{"compound": "cubic PtSi", "space_group": "#216", "lab value": "PtSi (Pnma): formation enthalpy = -120 kJ/mol (298.15 K)", "method": "DFT-PBEsol", "formation energy from the elements [eV atom⁻¹]": -0.36}
{"compound": "MnPbSnO5", "space_group": "C2/m", "method": "PBE+U", "formation energy from the elements [eV atom⁻¹]": -1.60}